Calculated properties

Fe [I4/mmm, No. 139]
functional: PET-OMat-S (machine-learned potential)
remark: doubtful
volume: 10.3 Å3/atom
experimental value: Fe (Im-3m): volume = 11.70 Å³/atom (8 K, diffraction)

Ge2STe [Cm, No. 8], -2.25% equibiaxial strain in (100), other strain components zero
functional: revPBE
computed band gap: 0.24 eV

In2Ga2P2SbAs [P1]
functional: r²SCAN
volume: 25.6 Å3/atom

GeSiS2Se2 [C2], -0.5% uniaxial strain along [001]
functional: HSE06@PBE
computed band gap: 2.48 eV

Pb2TiFeO6 (lead titanium iron oxide) [P4/mmm, No. 123]
functional: HSE06
largest atomic spin magnetic moment: 3.414 μB

GeSb2Te4, two-dimensional structure, both in-plane lattice constants changed by +2%
functional: HSE06
remark: doubtful
conduction band minimum below the vacuum level: 4.54 eV

Mn2GaAl2Ge (manganese gallium aluminum germanide) [P4mm, No. 99], -1.6% (001) biaxial strain
functional: PBE
remark: doubtful
strain-induced change in total energy: 6.061 meV atom⁻¹

Cu3MnF6 (copper manganese fluoride) [R-3, No. 148]
functional: PBE+U
net spin moment: 0.10 μ_B/atom